Computed values

Cu5Ge(100) [C2/m], d_slab = 3.8 Å
functional: HSE12s
calculated E_gap: 0.00 eV

SrLaCoH6 [F-43m]
functional: PBEsol+DMFT
calculated E_gap: 0.00 eV

BaCaSi(010) [Pnma], d_slab = 5.0 Å
functional: DFT (PBEsol)
calculated E_gap: 0.00 eV

CaMgIn [Pnma]
functional: HSE06 hybrid DFT
calculated E_gap: 0.00 eV

Ti5Te4 [I4/m], (101) surface, 13.8 Å film
functional: r2SCAN+SOC
calculated E_gap: 0.00 eV

Sr3Mg2Zn7(100) [C2/m], d_slab = 14.0 Å
functional: HSE06 hybrid DFT
calculated E_gap: 0.00 eV

KNaNbOF5(100) [P4/nmm], d_slab = 11.9 Å
functional: HSE06 hybrid DFT
calculated E_gap: 6.05 eV

CrTi2ZrN4 [R3m]
functional: HSE06 hybrid DFT
calculated E_gap: 0.00 eV

InAlCl6 [C2], 2D sheet, 4-layer
functional: HISS
calculated E_gap: 6.04 eV

AuSn3Sb(010) [P2_1/c], d_slab = 6.7 Å
functional: HSE06 hybrid DFT
calculated E_gap: 0.00 eV

Au2PdSn [I-4m2]
functional: HSE12s
calculated E_gap: 0.00 eV

SnSSe [P2/m], 2D sheet, 2-layer
functional: TASK
calculated E_gap: 1.70 eV
observed: SnSSe (alloy, P-3m1): band gap = 1.59 eV (nanostructure, diffuse reflectance)

LaY4P5 [Immm], (100) surface, 8.0 Å film
functional: r2SCAN+SOC
calculated E_gap: 0.18 eV

MnAu8Cu2, (110)-oriented film, ~8 Å thick, indexed on the ordered crystal's axes, outermost Au replaced by Pd
functional: HSE06 hybrid DFT
calculated E_gap: 0.00 eV

SrZn2Al2(100) [I4/mmm], d_slab = 8.4 Å
functional: TM
calculated E_gap: 0.00 eV

CuIrIn4 [P4/mmm]
functional: HSE06 hybrid DFT
calculated E_gap: 0.00 eV